DFT results

Formula, Symmetry, Case, Functional, Result, measured
Ba6 Ge1 N2 Te1, P-6m2, (0001) in-plane biaxial strain of +0.5%, PBE, lattice constant a 7.661 Å; lattice constant c 6.731 Å; density 5.107 g/cm³; mean distance to the nearest neighbour 2.929 Å; shortest distance from N to its first shell of neighbours 2.695 Å; longest distance from N to its first shell of neighbours 2.716 Å, -
C4 Hf1 Mo2 Zr1, C2/m, (001) in-plane biaxial strain of -2.4%, PBEsol, lattice constant a 10.26 Å; lattice constant b 3.078 Å; lattice constant c 5.571 Å; density 9.776 g/cm³; mean distance to the nearest neighbour 2.172 Å; shortest distance from Mo to its first shell of neighbours 2.145 Å, -
Br5 Na2 Rb3, I4/mmm, (001) in-plane biaxial strain of +3%, PBE, lattice constant a 4.916 Å; lattice constant c 32.79 Å; density 2.941 g/cm³; mean distance to the nearest neighbour 3.189 Å; shortest distance from Rb to its first shell of neighbours 3.272 Å; longest distance from Rb to its first shell of neighbours 3.554 Å, -
N3 Nb1 Zr2, I4/mmm, +0.5% strain applied along the [001] axis, PBE, lattice constant a 3.202 Å; lattice constant c 13.73 Å; density 7.489 g/cm³; mean distance to the nearest neighbour 2.238 Å; shortest distance from Nb to its first shell of neighbours 2.264 Å; longest distance from Nb to its first shell of neighbours 2.307 Å, -
H3 O9 P3 Sc2, P6_3/m, (0001) in-plane biaxial strain of +3.6%, PBE, lattice constant a 8.850 Å; lattice constant c 7.749 Å; density 2.084 g/cm³; mean distance to the nearest neighbour 1.552 Å; shortest distance from O to its first shell of neighbours 1.533 Å; longest distance from O to its first shell of neighbours 1.559 Å, "unstrained H3 O9 P3 Sc2 (P63/m): a = 8.306, c = 7.697 Å (293 K, diffraction)"
Cl2 Fe1, R-3m, (0001) in-plane biaxial strain of +0.75%, rev-vdW-DF2, lattice constant a 3.497 Å; lattice constant c 17.46 Å; density 3.416 g/cm³; mean distance to the nearest neighbour 2.455 Å; shortest distance from Fe to its first shell of neighbours 2.455 Å; longest distance from Fe to its first shell of neighbours 2.455 Å, "unstrained Cl2 Fe1 (CdCl2 type, R-3m): a = 3.593, c = 17.6 Å (298 K), density = 3.16 g/cm³ (artificial material)"
Cu1 Gd2 O4, I4/mmm, (001) in-plane biaxial strain of -1.5%, PBE, lattice constant a 3.854 Å; lattice constant c 12.06 Å; density 8.195 g/cm³; mean distance to the nearest neighbour 2.124 Å; shortest distance from Cu to its first shell of neighbours 1.927 Å; longest distance from Cu to its first shell of neighbours 1.927 Å, "unstrained Cu1 Gd2 O4 (I4/mmm): a = 3.892, c = 11.878 Å (diffraction)"
Ca4 Co1 Cr6 O16, I-4m2, -, PBE+U, lattice constant a 9.141 Å; lattice constant c 9.854 Å, -
Ga1 Se2 Tl1, I222, +2% strain applied along the [010] axis, PBE, lattice constant a 6.781 Å; lattice constant b 8.073 Å; lattice constant c 8.123 Å; density 6.454 g/cm³; mean distance to the nearest neighbour 2.722 Å; shortest distance from Ga to its first shell of neighbours 2.469 Å, unstrained Ga1 Se2 Tl1 (C2/c): density = 6.4 g/cm³
As3 B1 Ga2, P3m1, P = 1.5 GPa, r2SCAN, lattice constant a 3.788 Å; lattice constant c 9.370 Å; density 5.349 g/cm³; mean distance to the nearest neighbour 2.252 Å; shortest distance from As to its first shell of neighbours 2.062 Å; longest distance from As to its first shell of neighbours 2.431 Å, -
CuAu-ordered AlInAs2, P-4m2, -0.8% uniaxial strain along [110], PBEsol, lattice constant a 4.147 Å; lattice constant c 5.892 Å; density 4.780 g/cm³; mean distance to the nearest neighbour 2.510 Å; shortest distance from In to its first shell of neighbours 2.616 Å; longest distance from In to its first shell of neighbours 2.616 Å, -
tetragonal Mn2Sb, -, -1.5% strain applied along the [001] axis, PBE, lattice constant a 3.922 Å; lattice constant c 6.366 Å; density 7.855 g/cm³; mean distance to the nearest neighbour 2.648 Å; shortest distance from Sb to its first shell of neighbours 2.726 Å; longest distance from Sb to its first shell of neighbours 2.779 Å, "unstrained Mn2Sb (Cu2Sb type, P4/nmm): a = 4.086, c = 6.57 Å; unstrained Mn2Sb (tetragonal, P4/nmm): density = 7 g/cm³ (298 K)"
GaTaAs2I2, Pm, at 1 GPa, PBE+D3(BJ), lattice constant a 5.983 Å; lattice constant b 3.715 Å; lattice constant c 6.720 Å; density 7.281 g/cm³; mean distance to the nearest neighbour 2.653 Å; mean distance from the I site to its first shell of neighbours 2.933 Å, -
Al1 Ga1 N1 P1, P3m1, -1% strain applied along the [11-20] axis, PBEsol, lattice constant a 3.503 Å; lattice constant c 5.824 Å; density 3.829 g/cm³; mean distance to the nearest neighbour 2.031 Å; shortest distance from Ga to its first shell of neighbours 2.087 Å; longest distance from Ga to its first shell of neighbours 2.336 Å, -
O6 Sr2 Ti1 Zr1, P4/mcc, (001) in-plane biaxial strain of +2%, PBEsol, lattice constant a 5.718 Å; lattice constant c 8.053 Å; density 5.176 g/cm³; mean distance to the nearest neighbour 2.123 Å; shortest distance from Sr to its first shell of neighbours 2.639 Å; longest distance from Sr to its first shell of neighbours 3.087 Å, -
WMoAl10, P312, at 4 GPa, PBE, lattice constant a 4.858 Å; lattice constant c 8.801 Å; density 5.073 g/cm³; mean distance to the nearest neighbour 2.727 Å; shortest distance from W to its first shell of neighbours 2.730 Å; longest distance from W to its first shell of neighbours 2.805 Å, -
Cs1 O1, Immm, P = 4 GPa, PBE, lattice constant a 4.155 Å; lattice constant b 6.274 Å; lattice constant c 7.389 Å; density 5.135 g/cm³; mean distance to the nearest neighbour 2.200 Å; shortest distance from Cs to its first shell of neighbours 2.892 Å, "Cs1 O1 (orthorhombic, Immm) at ambient pressure: density = 4.7 g/cm³; Cs1 O1 (Immm): a = 4.322, b = 6.43, c = 7.517 Å (diffraction, on the paper's own axes)"
Hf1 Si2 Ti1, Pmc2_1, (001) in-plane biaxial strain of +1.5%, LDA, lattice constant a 3.720 Å; lattice constant b 10.25 Å; lattice constant c 6.548 Å; density 7.514 g/cm³; mean distance to the nearest neighbour 2.522 Å; shortest distance from Hf to its first shell of neighbours 2.635 Å, -
Al3 C5 Hf3, P6_3/mmc, (0001) in-plane biaxial strain of +1%, r2SCAN, lattice constant a 3.352 Å; lattice constant c 27.26 Å; density 8.470 g/cm³; mean distance to the nearest neighbour 2.136 Å; shortest distance from C to its first shell of neighbours 1.935 Å; longest distance from C to its first shell of neighbours 2.363 Å, -
GeSi2O6, C222, +3% uniaxial strain along [001], LDA, lattice constant a 5.054 Å; lattice constant b 8.846 Å; lattice constant c 5.816 Å; density 2.871 g/cm³; mean distance to the nearest neighbour 1.624 Å; shortest distance from O to its first shell of neighbours 1.608 Å, -
Mo1 N1 Ti1, I4_1md, (001) in-plane biaxial strain of +0.8%, PBE, lattice constant a 4.263 Å; lattice constant c 8.095 Å; density 7.124 g/cm³; mean distance to the nearest neighbour 2.055 Å; shortest distance from Ti to its first shell of neighbours 2.046 Å; longest distance from Ti to its first shell of neighbours 2.132 Å, -
Ta2Nb2AsP3, C2, +1% uniaxial strain along [100], r2SCAN, lattice constant a 4.801 Å; lattice constant b 11.45 Å; lattice constant c 4.753 Å; density 9.098 g/cm³; mean distance to the nearest neighbour 2.540 Å; shortest distance from P to its first shell of neighbours 2.527 Å, -
marshite (CuI), -, (111) in-plane biaxial strain of -0.75%, PBEsol, lattice constant a 5.925 Å; density 6.081 g/cm³; mean distance to the nearest neighbour 2.565 Å; shortest distance from I to its first shell of neighbours 2.565 Å; longest distance from I to its first shell of neighbours 2.567 Å; strain normal to the (111) plane 0.624 %, "unstrained CuI (marshite, F-43m): density = 5.62 g/cm³ (298 K); unstrained CuI (sphalerite, F-43m): a = 6.043 Å (298 K)"
C2 Hf2 N3 Ti3, Imm2, (001) in-plane biaxial strain of -1%, r2SCAN, lattice constant a 3.089 Å; lattice constant b 4.371 Å; lattice constant c 15.63 Å; density 8.916 g/cm³; mean distance to the nearest neighbour 2.155 Å; shortest distance from Hf to its first shell of neighbours 2.186 Å, -
Zn4SSe2Te, P3m1, +1.6% biaxial strain in the (0001) plane, r2SCAN, lattice constant a 4.097 Å; lattice constant c 13.14 Å; density 5.036 g/cm³; mean distance to the nearest neighbour 2.447 Å; shortest distance from Se to its first shell of neighbours 2.463 Å; longest distance from Se to its first shell of neighbours 2.490 Å, -
SrMg3Ni2O6, Cm, -, PBE+U, lattice constant a 13.63 Å; lattice constant b 3.111 Å; lattice constant c 6.329 Å; β of the conventional cell 103.6 °, -
Ge3 O8 Si1, Immm, (001) in-plane biaxial strain of +1.5%, PBEsol, lattice constant a 5.759 Å; lattice constant b 6.260 Å; lattice constant c 6.160 Å; density 5.593 g/cm³; mean distance to the nearest neighbour 1.852 Å; shortest distance from O to its first shell of neighbours 1.797 Å, -
In2Al3N5, R-3m, -, PBE, lattice constant a 3.057 Å; lattice constant c 38.00 Å; density 6.164 g/cm³; mean distance to the nearest neighbour 2.130 Å; shortest distance from N to its first shell of neighbours 2.083 Å; longest distance from N to its first shell of neighbours 2.300 Å, -
Ag2HgSiO4, Pc, -, PBEsol, lattice constant a 5.395 Å; lattice constant b 6.181 Å; lattice constant c 8.546 Å; density 7.533 g/cm³; mean distance to the nearest neighbour 1.882 Å; β of the conventional cell 128.1 °, -
C1 N1 Zr2, R-3m, -, PBEsol, lattice constant a 3.264 Å; lattice constant c 16.00 Å; density 7.036 g/cm³; mean distance to the nearest neighbour 2.305 Å; shortest distance from N to its first shell of neighbours 2.314 Å; longest distance from N to its first shell of neighbours 2.314 Å, -
ThFe2, Fd-3m, at 12 GPa, r2SCAN, lattice constant a 7.231 Å; density 12.08 g/cm³; mean distance to the nearest neighbour 2.704 Å; shortest distance from Fe to its first shell of neighbours 2.557 Å; longest distance from Fe to its first shell of neighbours 2.557 Å; change in volume -9.629 %, -
K, Im-3m, -, PBEsol, lattice constant a 5.215 Å; density 0.916 g/cm³; mean distance to the nearest neighbour 4.516 Å; shortest distance from K to another atom 4.516 Å, "a = 5.225 Å, density = 0.86 g/cm³ (cubic, 293 K)"